Calculated properties

crystal	symmetry	system	theory	remark	ω_max(Γ) [cm⁻¹]	experiment
α-SnS	Pnma	+3% biaxial strain in the (001) plane	HISS	without LO-TO splitting	313	-
ThLaN2I	P21/m	at 3 GPa	DFT (r2SCAN)	without LO-TO splitting	612	-
211 MAX phase AlV2C	-	+4.5% [1-100] uniaxial strain	DFT (r2SCAN)	without LO-TO splitting	705	-
B1 AlN	-	(001) in-plane biaxial strain of -2.4%	DFT (r2SCAN)	without LO-TO splitting	567	AlN (F-43m): highest zone-centre phonon 646 cm⁻¹ (film, infrared spectroscopic ellipsometry)
FeCoScGe2	I-4m2	(001) in-plane biaxial strain of -0.75%	DFT (PBEsol)	without LO-TO splitting	349	-
GaLiSeS	I212121	(001) in-plane biaxial strain of -1.5%	DFT (PBEsol)	without LO-TO splitting	389	-
L10 CuAu	P4/mmm	-	hybrid DFT (HSE06)	without LO-TO splitting	184	-
Ti2Pt2NiCuAl2	P-4m2	at 5 GPa	DFT (r2SCAN)	without LO-TO splitting	353	-
Pb2GeSe2Te	P3m1	-	hybrid DFT (HSE06)	without LO-TO splitting	168	-
In2Sc2S	R-3m	-1% [11-20] uniaxial strain	DFT (PBEsol)	without LO-TO splitting	377	-
ReBi2CuO6	C2/m	-	DFT (r2SCAN)	without LO-TO splitting	809	-
In3AlSb2As2	C2	at 2 GPa	SevenNet-l3i5 (machine-learned potential)	without LO-TO splitting	348	-
Ti6O	P-31m	biaxially strained by +2% in the (11-20) plane, cell otherwise fixed	GFN1-xTB (tight binding)	without LO-TO splitting	297	-
PbAg2SrS4	I-42m	-	HISS	doubtful: the cells may differ in a second way, such as a distortion that only some of them made, so their differences needn't come from the stated change; without LO-TO splitting	325	-
Cd2Zn2SeS3	P1	-	DFT (r2SCAN)	without LO-TO splitting	331	-
BaSi2	P6/mmm	-	SevenNet-0 (machine-learned potential)	without LO-TO splitting	252	BaSi2 (orthorhombic, Pnma): highest zone-centre phonon 486 cm⁻¹ (film, Raman microscopy)
CdSrAsI	R-3m	-	r2SCAN+D3(BJ)	without LO-TO splitting	184	-
PbHf3	Pm-3m	-	DFT (PBEsol)	without LO-TO splitting	141	-
GaAs2	Pa-3	-	DFT (PBEsol)	without LO-TO splitting	254	-
V6N2O	P-31m	-	DFT (PBEsol)	without LO-TO splitting	673	-
GaAlAu4Mg2Ca2	C222	biaxially strained by -4.5% in the (010) plane, cell otherwise fixed	PET-OMat-S (machine-learned potential)	without LO-TO splitting	347	-
Ti5Rh4Pt	P4/mmm	-	hybrid DFT (HSE06)	without LO-TO splitting	303	-
Sn2GePb9	P3m1	-	DFT (r2SCAN)	without LO-TO splitting	167	-
Ru2YP2	I4/mmm	-	SG4	without LO-TO splitting	442	-